| Compound | Symmetry | Case | Theory | Remark | Result | measured |
|---|---|---|---|---|---|---|
| Y2WRuB4 | Pmn21 | - | DFT-PBE | - | net magnetization 0.00 μB/atom | - |
| Li2CuSi | F-43m | - | r2SCAN, from the optical spectrum | - | intraband plasma energy ħω_p 7.04 eV | - |
| BaMg₂P₂ | P3̄m1 | - | r2SCAN+rVV10 | - | average volume per atom 24.9 Å³/atom | - |
| TaVH₃ | Cmme | - | DFT-r2SCAN | - | maximum local moment m_max 0.89 μB; saturation magnetisation μ_0M_s 0.00 T; absolute value of the spin polarization at EF 0.0 %; ferromagnetic stabilization energy relative to the lowest competing magnetic order -35 meV per magnetic atom | - |
| Mg₃TaON₃ | Cm | - | r2SCAN+rVV10 | - | average volume per atom 10.1 Å³/atom | - |
| Ga9As7S2Cl2 | Cmc21 | - | vdW-DF3-opt2 | - | density ρ 4.45 g/cc; decomposition energy ΔEd (compound minus competing phases) 25 meV per atom | - |
| ordered GeTe₀.₅Se₀.₅ | R3m | gap: G0W0, wavelength: 1064, thickness: 500 | r2SCAN with independent particles and G0W0's gap, at long wavelengths | - | long-wavelength refractive index (IPA) 4.23; static birefringence Δn (IPA) 0.988 | - |
| vacancy-ordered double perovskite cesium hafnium chloride | - | - | r2SCAN+rVV10 | - | largest principal effective mass of holes 2.45 mₑ; energy separation to the next band at the valence band maximum 0.00 eV; minimum energy separation to the next conduction band for states near the CBM 0.00 eV; minimum splitting between the top two valence bands near the VBM 0.00 eV; magnitude of the exchange splitting of the conduction band edge 0.00 eV; abs(Ev↑ − Ev↓) 0.00 eV | - |
| TiGeF₆ | R3̄ | - | r2SCAN+rVV10 | - | heat of formation -3.07 eV per atom | - |
| dicalcium nitride (Ca₂N) | R3̄m | - | DFT-r2SCAN | - | phonon-limited electrical resistivity at 300 K in the lowest-resistivity direction 6.68 micro-ohm cm; maximum-to-minimum directional resistivity ratio 21.39; r2SCAN electron-phonon resistivity at 77 K in the Ziman approximation 0.88 micro-ohm cm; r2SCAN phonon-limited TCR at 300 K 0.41 % per K; τ_Drude (300 K, r2SCAN) 62.8 fs; r2SCAN plasma frequency 2.82 eV | plasma energy 2.78 eV (Drude-Lorentz fit to reflectivity) |
| NaLaSe₂ | R3̄m | - | r2SCAN, of the electrons alone, at long wavelengths | - | optical refractive index 2.302; Δn 0.265 | - |
| RbB2F7 | P1 | - | r2SCAN+rVV10 | without LO-TO splitting | highest optical phonon frequency at Γ 1250 cm-1 | - |